Calculated properties

With r2SCAN meta-GGA, we obtain for Y2CuAl3 (space group R-3m, rhombohedral) a cell volume per atom of 19.3 Å³ per atom.

With a fit to the RPA's screening (on r²SCAN's bands), we obtain for LiSrAs (space group Pnma, orthorhombic) a screening wavenumber of 1.17 Å⁻¹.

Calculations on LaNbO3(TeO3) (space group P-1, triclinic) with HSE06 hybrid DFT (remark: without LO-TO splitting) yield a highest-frequency Γ mode without LO–TO splitting of 923 cm^-1.

Calculations on LaRuSi3 (space group I4mm, tetragonal) with DFT (PBEsol) yield a formation energy per atom of -0.77 eV atom⁻¹.

With r2SCAN meta-GGA, we obtain for a (100)-oriented Y2ZnO4 surface (space group C2/m, monoclinic) a surface formation energy of 0.70 J/m2.

Calculations on Ga2BiSb (space group I-42d, tetragonal) with DFT (PBEsol) yield a cell volume per atom of 30.1 Å³ per atom.

Calculations on a (101)-oriented LTT La2CoO4 surface with r2SCAN meta-GGA yield a surface formation energy of 1.08 J/m2.

With r²SCAN+rVV10, we obtain for Th4Bi3 (space group I-43d, cubic) a largest atom-resolved magnetic moment of 0.44 μB, a net magnetization of 0.00 T, an absolute value of the spin polarization at EF of 0.00 % and a ferromagnetic stabilization energy relative to the lowest competing magnetic order of -13 meV per magnetic atom.

With derived from AMSET without the carriers' screening of phonons (r²SCAN's bands fitted to HSE06's, with spin-orbit coupling), and from the phonons' Boltzmann equation (r²SCAN), we obtain for In4Sb2S9 (space group P-3c1) a maximum n-type thermoelectric figure of merit at 300 K using the computed κL of 0.237.

Calculations on CrVO4-type InPO4 with BSE on r²SCAN yield a X-ray linear dichroism (XLD) at the oxygen K edge of 2.87 Mb and an energy of the first O K-edge peak below the conduction band minimum (BSE) of -3.2 eV.

Calculations on Hg2ZnSe3 (space group Cc, monoclinic) with Boltzmann equation in r²SCAN+rVV10 yield a ⟨Γ/ω⟩ (phonon BTE, r2SCAN, 300 K) of 8.38 %.

Calculations on TiNi6Zn (space group P4/mmm, tetragonal) (compare: mixture) with DFT-LDA yield a V0 (LDA) of 10.69 Å³ per atom, a LDA formation energy of -0.348 eV atom⁻¹ and a maximum local magnetic moment (LDA) of 0.11 μB.

Calculations on Sc2GeP (space group I41/amd, tetragonal) with r2SCAN meta-GGA yield a shear modulus of elasticity of 24 GPa and a Young modulus of 66 GPa.

Calculations on Y2S3 (space group C2/m) with Boltzmann equation in r²SCAN yield an off-diagonal share of the lattice thermal conductivity at 300 K from r2SCAN Boltzmann transport of 4.68 %, a lattice thermal conductivity anisotropy κ_max/κ_min at 300 K (r2SCAN) of 4.25, a lowest directional κL at 300 K (r2SCAN) of 1.25 W/(m·K), an average frequency-normalised phonon broadening at 300 K at the r2SCAN level of 1.9 % and an isotropic average of the lattice thermal conductivity tensor at 300 K (Boltzmann transport, r2SCAN meta-GGA) of 3.13 W/(m·K).

With r2SCAN meta-GGA, we obtain for a (102)-oriented CeRhAl4Si2 surface (space group P4/mmm, tetragonal) a work function of 4.27 eV.

With r²SCANh, we obtain for Ca3Al2O6 (space group P21) a calculated Eg of 5.66 eV.

Calculations on Mg2GaSbO6 (space group R3) with HSEsol yield a formation energy per atom of -2.25 eV atom⁻¹.

With HSE06 hybrid DFT, we obtain for DyTiSbO6 (space group P312, trigonal) a largest principal value of the lattice thermal conductivity tensor at 300 K (HSE06, phonon BTE) of 7.66 W/(m·K).

Calculations on Na2ZnGe (space group Cmcm, orthorhombic) with r²SCAN+rVV10 yield a cell volume per atom of 22.5 Å³ per atom. As measured, it has a volume of 23.45 Å³/atom (167 K, diffraction).

Calculations on Ca2Ti3O8 (space group C2/m, monoclinic) with G₀W₀@r²SCAN yield a calculated Eg^dir (G0W0+SOC) of 5.15 eV and a calculated minimum direct gap minus fundamental gap from G0W0 with spin-orbit coupling of 0.18 eV.

With r2SCAN meta-GGA, we obtain for the (101) surface of Ti4Al5 (space group I4/mmm) a work function of 4.08 eV.

Calculations on Ba2PdGa7 (space group P-4m2, tetragonal) with r2SCAN meta-GGA yield a magnetic moment of 0.00 μ_B/atom.

Calculations on In2V2O7 (space group C2/m, monoclinic) with r2SCAN meta-GGA yield a shear modulus of elasticity of 50 GPa and a Young modulus of 134 GPa.

With PBEsol, with independent particles, we obtain for La2InN (space group Cmcm, orthorhombic) (gap: HSE06, wavelength: 193, period: 100, width: 30, height: 150) a real part of the film's complex refractive index at 193 nm of 1.28 and an extinction coefficient k of the film at 193 nm of 1.64.

With HSE06 hybrid DFT, we obtain for CuGaSeS (space group I212121) a p-type Fermi surface complexity factor calculated with the HSE06 hybrid functional of 1.1, a hole mass mh along the lowest-mass direction with the HSE06 hybrid functional of 0.63 mₑ, a HSE06-calculated hole mass mh along the highest-mass direction of 0.86 mₑ, a smallest HSE06-calculated vertical energy distance from the hole band to the next band near the VB edge of 0.03 eV, an assured HSE06 complexity factor for holes of 1.1 and an assured DOS mass md* for holes from HSE06 of 0.78 mₑ.

Calculations on SrCu4Sn2 (space group I4/mcm) with DFT (PBEsol) yield a theoretical density of 7.61 g/cm^3, an energy relative to competing phases of 25 meV/atom and a density of states at the Fermi level of 0.31 per eV per atom.

Calculations on pyrochlore Bi2Ir2O7 with r2SCAN meta-GGA yield a cell volume per atom of 12.5 Å³ per atom.

With r2SCAN meta-GGA, we obtain for Sc4AsTe3 (space group P63/mmc) a B0 of 73 GPa.

With isotropic Eliashberg theory in r²SCAN, we obtain for cubic TaC a Tc (iso. Eliashberg, r2SCAN) of 11.4 K. As measured, it has a superconducting temperature of 10.3 K (by magnetic susceptibility, on a powder).

Calculations on Bi2FeGaO6 (space group R3, rhombohedral) (temperature: 300) with Boltzmann equation in PET-OMat, on a structure that the potential relaxed and DFT didn't (remark: without scattering by spins) yield an average phonon thermal conductivity at 300 K from Boltzmann transport with an ML potential of 3.49 W/(m·K), a κph at 300 K along the most thermally conductive direction, from the BTE using a machine learning potential (MLP) of 3.49 W/(m·K), a smallest principal value of the MLIP-based BTE lattice thermal conductivity tensor at 300 K of 3.48 W/(m·K), a max-to-min anisotropy ratio of the phonon thermal conductivity at 300 K from BTE calculations with a machine-learned force field of 1.00, an isotopically pure mean κL at 300 K (MLIP, BTE) of 3.49 W/(m·K) and a κL along a at 300 K (MLIP, BTE) of 3.49 W/(m·K).

With vdW-DF3-opt2, we obtain for ordered Sn0.5Ge0.5S2 (space group P2/m, monoclinic) a formation energy per atom of -0.33 eV atom⁻¹.

With HSE06 hybrid DFT, we obtain for Zn3InAlO6 (space group R3m, rhombohedral) a calculated smallest direct band-gap energy Eg,dir of 3.11 eV.